## perovskite ETO (Pm-3m)
HSEsol results
optical permittivity ε<sub>opt</sub>: 7.49
experiment: electronic permittivity 5.88 (perovskite, ceramic, 300 K, infrared reflectivity above phonon frequencies)

## thortveitite-type manganese(II) pyrophosphate
B3LYP results
optical permittivity ε<sub>opt</sub>: 2.90

## scheelite-type strontium molybdate
RPBE results
optical permittivity ε<sub>opt</sub>: 3.39

## cubic perovskite KTO
r²SCAN0 results
optical permittivity ε<sub>opt</sub>: 4.28
experiment: electronic permittivity 4.592

## magnesium aluminum oxide spinel
DFT (PBE) results
optical permittivity ε<sub>opt</sub>: 3.10
experiment: electronic permittivity 2.95 (square of refractive index, labelled sodium D line)

## BeTe (F-43m)
HSEsol results
optical permittivity ε<sub>opt</sub>: 6.86
experiment: electronic permittivity 7 (zinc blende, 298 K, infrared reflection)

## BaGd2ZnO5 (Pnma)
PBE+D3 results
optical permittivity ε<sub>opt</sub>: 4.83

## powellite (calcium molybdate)
r2SCAN meta-GGA results
optical permittivity ε<sub>opt</sub>: 3.74